DFT results

LaMgCu2Ge2 (No. 164) by r2SCAN meta-GGA => formation energy per atom -0.53 eV/atom
Na3As-type sodium antimonide by r2SCAN+rVV10 => formation energy per atom -0.56 eV/atom [lab value: formation enthalpy -227 kJ/mol (hexagonal, 298 K)]
Fe2CrSe4 (Cm) by r2SCAN meta-GGA => formation energy per atom -0.50 eV/atom
BaCu2Sb2Se6 (No. 2) by r2SCAN+rVV10 => formation energy per atom -0.52 eV/atom
BaSrAgZn (No. 216) by r2SCAN meta-GGA => formation energy per atom -0.17 eV/atom
Hf3NiRu2 (No. 123) by r2SCAN meta-GGA => formation energy per atom -0.68 eV/atom
YIrSn (Pnma) by r2SCAN meta-GGA => formation energy per atom -0.91 eV/atom
Gd2PoS2 (No. 164) by r2SCAN+rVV10 => formation energy per atom -2.04 eV/atom
platinum ditelluride (PtTe2) (No. 62) by r2SCAN+rVV10 => formation energy per atom -0.36 eV/atom [lab value: PtTe2 (P-3m1): formation enthalpy -0.28 eV/atom (powder, 298.15 K, calorimetry)]
Ni9Sn2S2 (I-4m2) by r2SCAN meta-GGA => formation energy per atom -0.24 eV/atom
Hf3V4Fe2 (No. 2) by r2SCAN meta-GGA => formation energy per atom -0.12 eV/atom
Cd2MnSe3 (No. 9) by r2SCAN+rVV10 => formation energy per atom -0.78 eV/atom
CrPd6Ga (No. 123) by r2SCAN meta-GGA => formation energy per atom -0.30 eV/atom
CsK2TaO4 (I-42m) by r2SCAN meta-GGA => formation energy per atom -2.44 eV/atom
K6Cu2O5 (No. 12) by r2SCAN meta-GGA => formation energy per atom -1.16 eV/atom
MoRh6Pt (No. 123) by r2SCAN meta-GGA => formation energy per atom -0.15 eV/atom